DFT results

According to hybrid DFT (HSE06), diamond cubic Si has a calculated bandgap energy of 1.1 eV. In the lab, it shows a band gap of 1.12 eV (diamond structure).
At the rVV10 level, Ni3Sn-type CdMg3 shows an E_f of -0.1 eV per atom. Experimentally, it has a formation enthalpy of -22.6 kJ/mol for CdMg3 (298 K).
According to revPBE, Ni12P7Yb2 (space group P-6) has a unit-cell parameter a of 9.117 Å and a cell length c of 3.684 Å. In the lab, it shows a = 9.051, c = 3.658 Å (diffraction).
According to hybrid DFT (HSE06), hexagonal Na3Sb (at the r2SCAN+rVV10 geometry) has a calculated bandgap energy of 1.0 eV. When it is measured, the band gap is 1.1 eV (hexagonal, Na3As type, n-type).
At the optB88-vdW level, GdRh (space group Pm-3m) shows an E_f of -0.8 eV per atom. As measured, it has a formation enthalpy of -140 kJ/mol (298 K, high temperature calorimetry).
At the rev-vdW-DF2 level, MnPt (space group P4/mmm) (remark: in its own antiferromagnetic order) shows a net spin moment of 0.0 μ_B/atom.
According to HSE06+D3, CoB (space group Pnma) has a calculated bandgap energy of 0.1 eV. In the lab, it shows a band gap of 0 eV (a metal, no gap).
At the DFT-PBEsol level, beta-brass (CuZn) (space group Pm-3m) shows a volume of 12 Å³ per atom. Measurements on CuZn (Pm-3m) find a volume of 12.77 Å³/atom (diffraction).
At the LAK level, BrOTi (space group Pmmn) shows a unit-cell parameter a of 3.570 Å, a unit cell dimension b of 3.781 Å and a cell length c of 8.623 Å. Experimentally, it has a = 3.485 Å (short in-plane axis, on the paper's own axes).
At the LAK level, chalcopyrite MgSiP2 (space group I-42d) (on the r2SCAN structure) shows a calculated Eg (direct) of 2.01 eV. Measurements on it find a band gap of 2.03 eV (chalcopyrite, 298 K, pseudodirect, E perpendicular to c, photoconductivity).
At the BEEF-vdW level, hexagonal B2Re shows a longitudinal sound speed cl of 7.47 km/s, a S-wave velocity VS of 4.66 km/s and a characteristic Debye temperature Θ of 726 K. Experiment gives it a Debye temperature of 731 K (hexagonal B2Re type, 295 K, from elastic constants, resonant ultrasound spectroscopy).
According to DFT (r2SCAN), rock salt PbTe (space group Fm-3m) has an aggregate shear modulus of 26.3 GPa, an isotropic Young's modulus of 65.3 GPa, a polycrystalline Poisson's ratio ν of 0.241, a single-crystal elastic constant C11 of 114 GPa, a single-crystal elastic constant C12 of 5.9 GPa and a single-crystal elastic constant C13 of 5.9 GPa. As measured, it has a shear modulus of 22.6 GPa, a Young's modulus of 58 GPa, a Poisson's ratio of 0.27 (cubic, polycrystal, 293 K, isotropic average from single-crystal data), a C11 of 108 GPa (303.2 K, measured by Houston et al.) and a C12 of 7.7 GPa (single crystal, 298 K, adiabatic).
At the OFR2 level, C2CoLu (space group Amm2) shows a spin moment at the Co site of 0.00 μ_B.
According to r2SCANh, monoclinic AlF6Na3 (remark: of the electrons alone, at long wavelengths) has a refractive index of 1.35 and an optical anisotropy Δn of 0.00159. In experiments on it, the refractive index is 1.35 (at 5000 nm) and the size of the birefringence is 0.001 (cryolite, single crystal, at 589 nm).
At the rVV10 level, CuAu-type IrNb shows a compression modulus of 249 GPa. In experiments on it, the bulk modulus is 301 GPa (CuAu type).
At the G₀W₀@r2SCAN level, hausmannite (Mn3O4) (geometry: r2SCAN+U) shows a calculated Eg (direct) of 2.26 eV.
At the DFT-PBEsol level, MgAgAs-type HfNiSn shows a compression modulus of 140 GPa.
At the DFT (r2SCAN) level, PtSe2 (space group P-3m1) (remark: without LO-TO splitting) shows a top zone-centre optical mode of 230 cm-1.
According to revPBE+D3, L12 CrPt3 (space group Pm-3m) has an E_f of -0.2 eV per atom.
At the hybrid DFT (HSE06) level, B1 NZr shows a volume of 12 Å³ per atom. In the lab, it shows a volume of 11.99 Å³/atom (diffraction).
According to r2SCAN+D3, Reuss's bound, as under hydrostatic pressure, rhombohedral Bi has a compression modulus of 30 GPa. In the lab, it shows a bulk modulus of 31.3 GPa (293 K).
At the PBE+D3 level, Bi2Mo3O12 (space group P21/c) (remark: D3 may have made this false; it relaxed far from the starting structure; of the electrons alone, at long wavelengths) shows a refractive index of 2.30 and an optical anisotropy Δn of 0.124.
According to PBE+D3, delafossite LaCuO2 (space group R-3m) has a volume of 18 Å³ per atom. When LaCuO2 (R-3m) is measured, the volume is 18.10 Å³/atom (diffraction).
According to optB88-vdW, GdPt (space group Pnma) has a net spin moment of 3.6 μ_B/atom. In the lab, it shows a saturation moment per atom of 3.35 μB (polycrystal, 4.2 K, spontaneous magnetization).